Computed values

crystal, space group, theory, V/N [Å3/atom], observed
BaLa2In2Se7, Pbam, HSE06+D3, 26.3, -
Cs₃Bi₂Br₉ (cesium bismuth bromide), P-3m1, vdW-DF-cx, 38.1, volume = 38.79 Å³/atom (diffraction)
LaB₄ (lanthanum tetraboride), P4/mbm, AM05, 10.9, volume = 11.21 Å³/atom (diffraction)
rock-salt thorium mononitride, Fm-3m, r²SCAN-L, 17.3, volume = 17.01 Å³/atom (diffraction)
GdAg₂, I4/mmm, PBE0, 22.2, volume = 21.84 Å³/atom (diffraction)
CaZn₂P₂, P-3m1, AM05, 18.5, volume = 19.31 Å³/atom (diffraction)
Tl2S, R3, B3LYP, 40.4, volume = 28.91 Å³/atom (diffraction)
delta-cesium lead triiodide, Pnma, PBEsol, 43.7, "volume = 44.51 Å³/atom (295 K, diffraction)"
Ba₃Cr₂O₈ (barium chromate(V)), R-3m, revPBE+D3, 15.8, volume = 15.74 Å³/atom (diffraction)
C14 zirconium dialuminide, P6₃/mmc, MS2, 17.5, -
zinc-blende aluminum antimonide, -, PBEsol, 29.2, volume = 28.86 Å³/atom (diffraction)
Co2B, I4/mcm, AM05, 8.3, volume = 8.85 Å³/atom (diffraction)
DyNiSb, F-43m, HSE06+D3, 19.8, volume = 20.92 Å³/atom (diffraction)
CsCdInTe₃, C2/c, PBEsol, 39.6, "volume = 39.58 Å³/atom (293 K, diffraction)"
BeAlSiO₄(OH), P2₁/c, HSE06, 8.7, volume = 8.67 Å³/atom (diffraction)
KCu₃S₂, C2/m, revPBE, 19.1, volume = 18.23 Å³/atom (diffraction)